formula & space group & system & method & atomic volume [Å^3/atom] & measured \\
\hline
Sc3BiN & Pm-3m & - & PET-OMat-S (machine-learned potential) & 18.3 & - \\
Ta9Ir & C2/m & +2% uniaxial strain along [010] & SevenNet-l3i5 (machine-learned potential) & 18.0 & - \\
HfZrTi₂O₈ & P422 & - & SevenNet-l3i5 (machine-learned potential) & 10.7 & - \\
Nb11W & Immm & -0.75% uniaxial strain along [010] & DFT-PBEsol & 17.3 & - \\
Hf₃PtS₂Se₆ & P2/m & -0.5% axial strain in the [010] direction & rev-vdW-DF2 & 23.3 & - \\
Si₅GeSn₄ & R3m & -0.5% (101̄0) biaxial strain & DFT-r2SCAN & 25.8 & - \\
Fe₅PdPt₆ & Immm & - & DFT-PBEsol & 13.7 & - \\
MgCd3Se4 & P-4m2 & - & DFT-HSE06 & 28.4 & - \\
GaBPAs & Pmm2 & - & WC & 16.6 & - \\
Fe₃Al₂Si₄ & Cmcm & - & DFT-PBEsol & 12.2 & volume 12.81 Å³/atom (293 K, diffraction) \\
Ga₂InP₂As & Pmm2 & - & PET-MAD-S 1.6 (machine-learned potential) & 22.8 & - \\
C22H19NOSe & P1 & - & HSE06+D3(BJ) & 10.1 & volume 10.32 Å³/atom (100 K, diffraction) \\
Ti₃ZrBi₂P₂ & P6̄m2 & at 5 GPa & MACE-MPA-0 (machine-learned potential) & 18.8 & - \\
CaMgGe & P6̄2m & +0.8% axial strain in the [0001] direction & DFT-r2SCAN & 23.1 & - \\
Nb₄Co₃Ni₃Ti₂ & Pm & - & DFT-HSE06 & 13.5 & - \\
Ta₄FeIr₃ & I4/mmm & - & SevenNet-0 (machine-learned potential) & 15.9 & - \\
Ag₅PdSn₂ & R3m & - & PET-OMat-S (machine-learned potential) & 19.0 & - \\
InAlPAs & Pmm2 & - & DFT-r2SCAN & 24.1 & - \\
CsAcTe₂ & P6₃/mmc & - & SCAN+rVV10 & 45.5 & - \\
C₁₂H₄I₄O₂S₄ & P1̄ & at 4.5 GPa & optPBE-vdW & 14.5 & C12H4I4O2S4 (P-1) at ambient pressure: volume 17.76 Å³/atom (300 K, diffraction) \\
1T-SiTe₂ & - & - & rVV10 & 28.8 & - \\
Nb₂WMo₄ & Fmm2 & - & DFT-r2SCAN & 16.3 & - \\
In₃HfRh₈ & P3m1 & - & DFT-PBEsol & 16.0 & - \\
Sc₃BiO & Pm3̄m & - & MS1 & 18.4 & - \\